Calculated properties

1. NaBeBi in #194: PET-OMat-S+D3(BJ) (machine-learned potential) elastic stiffness c44 13.67 GPa, ν_VRH 0.178, longitudinal wave speed cL in a polycrystal 3.604 km/s, transverse sound velocity vt of the polycrystalline aggregate 2.255 km/s, Debye temperature from elastic wave velocities 258.2 K
2. HgCdSn2Se4 in #12: DFT-PBEsol (remark: doubtful: this method may have relaxed the cell to another structure than the given one; without LO-TO splitting) highest optical phonon frequency at Γ 147 cm⁻¹
3. IrPt2 in #139: r2SCAN+SOC DOS near EF (about ±0.2 eV) 1.574 states/eV per atom
4. tungsten diphosphide in #36, biaxial ε∥ = +2%, (001) plane: PET-OMAD-S (machine-learned potential) average volume per atom 14.9 Å³ per atom [experiment: unstrained WP2 (Cmc21): volume = 14.64 Å³/atom (diffraction)]
5. Zr2RuGe in P21/m, on the lattice of Zr2CoGe: HSEsol DOS near EF (about ±0.2 eV) 0.462 states/eV per atom
6. titanium trialuminide in #123: HISS DOS near EF (about ±0.2 eV) 0.597 states/eV per atom, average band velocity magnitude at EF 4.532 10⁵ m/s
7. Si2GeSn in R-3m: DFT-HSE06 average volume per atom 24.2 Å³ per atom
8. copper germanium sulphide in #36: MGGAC calculated Eg^dir 1.069 eV [experiment: Cu2GeS3 (Cc): band gap = 1.65 eV (powder, 295 K, quantum-efficiency edge)]
9. Sr4Ag3AuBi4 in #8: vdW-DF-cx (remark: doubtful: it includes the strain energy of another functional's geometry) mixing energy relative to SrAuBi and SrAgBi in the P63mc structure 0.359 meV/atom
10. Y3PdAg2 in #123, at a pressure of 1.5 GPa: DFT-r2SCAN average volume per atom 22.6 Å³ per atom
11. NiPtCu8 in #83, biaxial ε∥ = +1.6%, (001) plane: DFT-r2SCAN energy relative to the unstrained structure 2.375 meV/atom, average in-plane normal stress (+ tensile, − compressive) 1.849 GPa
12. NbMo4Si in #38, uniaxial strain ε = +1% along [001]: DFT-r2SCAN a 3.226 angstrom, cell parameter along the b axis 4.319 angstrom, lattice parameter c 13.31 angstrom, mass per unit volume 9.040 g/cm³, average nearest-neighbor distance ⟨dNN⟩ 2.687 angstrom, d_min(Si–first shell) 2.697 angstrom